DFT results

Within PBE, orthorhombic ordered PtGe0.5Si0.5 (Pmn2_1, #31) ([010] axis strained uniaxially by +0.75%) is found to have a theoretical band gap of 0.00 eV.
Within LDA, a 2D sheet of diantimony tritelluride (biaxial strain ε∥ = -1.5%) is found to have a theoretical band gap of 0.71 eV.
orthorhombic Hf2GeSiO8 (Imm2, #44) was studied in HSE06@PBE, where its theoretical band gap equals 4.30 eV.
Within r2SCANh, tetragonal TiWTe8 (P422, #89) (-2.4% isotropic strain within the (001) plane) is found to have a theoretical band gap of 0.00 eV.
Within PBEsol+U, cubic PbCrO3 (Pm-3m, #221) (remark: not the ground state) is found to have a theoretical band gap of 0.00 eV.
monoclinic ordered PbSi0.5Ge1.5 (Cm, #8) was studied in PBEsol, where its theoretical band gap equals 0.00 eV.
Within PBE, orthorhombic ordered Ta0.25Nb0.75C (Cmmm, #65) is found to have a theoretical band gap of 0.00 eV.
orthorhombic Ga4N3As (Pmm2, #25) was studied in r2SCAN, where its theoretical band gap equals 0.00 eV.
Within PBEsol, In2PSb (R-3m) (+2% biaxial strain in the (0001) plane) is found to have a theoretical band gap of 0.00 eV.
tetragonal NaSr2LaTi4O12 (P-42m, #111) (-1.6% isotropic strain within the (001) plane) was studied in HSE03, where its theoretical band gap equals 3.11 eV.
Measurements on unstrained RuAl (Pm-3m) find a band gap of 0 eV (metallic, no gap). B2 ruthenium monoaluminide (-1% isotropic strain within the (001) plane) was studied in revPBE, where its theoretical band gap equals 0.00 eV.
orthorhombic Cs2TiCl4Br2 (Imm2, #44) was studied in PBE, where its theoretical band gap equals 1.62 eV.
Within PBE+D3(BJ), trigonal AuSbBiBr (P3m1, #156) (pressurized to 2 GPa) is found to have a theoretical band gap of 0.00 eV.
Within HSE06@PBE, hexagonal GaBN2 (P-62m, #189) is found to have a theoretical band gap of 3.55 eV.
Li2SrNb2O7 (I4/mmm) (+1% biaxial strain in the (001) plane) was studied in HSE06@PBE, where its theoretical band gap equals 3.52 eV.
trigonal BeZnSeTe (P3m1, #156) (-1.5% isotropic strain within the (0001) plane) was studied in PBE0@PBE, where its theoretical band gap equals 2.85 eV.
When unstrained BN (hexagonal, P63/mmc) is measured, the band gap is 6.4 eV (approximate). h-boron nitride (P6_3/mmc, #194) (-1.5% isotropic strain within the (0001) plane) was studied in GLLB-SC, where its theoretical band gap equals 6.50 eV.
When unstrained In0.8Ga0.2P (alloy, F-43m) is measured, the band gap is 1.54 eV (single crystal, 300 K, direct, absorption). Within LDA, monoclinic ordered In0.8Ga0.2P (Cm, #8) (-3% isotropic strain within the (010) plane) is found to have a theoretical band gap of 0.76 eV.
cubic ordered Sn0.25Si0.75C (P-43m, #215) was studied in HSE06@PBE, where its theoretical band gap equals 2.48 eV.
Within PBE, monoclinic NiFe (Cm, #8) (-1% isotropic strain within the (001) plane) is found to have a theoretical band gap of 0.00 eV.
tetragonal SnCdO2 (P4mm, #99) was studied in r2SCAN+rVV10, where its theoretical band gap equals 0.63 eV.
Measurements on La2TeO6 (P212121) find a band gap of 4.3 eV (powder, diffuse reflectance). Within GW (G₀W₀@PBEsol), rhombohedral lanthanum orthotellurate (R-3, #148) is found to have a theoretical band gap of 5.67 eV.
rhombohedral SnHgS2 (R3m, #160) was studied in GW (G₀W₀@PBE), where its theoretical band gap equals 0.80 eV.
As measured, Ta2O5 (phase not stated) has a band gap of 4.2 eV (300 K). Within GW (G₀W₀@PBE), orthorhombic ditantalum pentoxide (Cmmm, #65) (optimized from a Cmmm geometry) is found to have a theoretical band gap of 3.46 eV.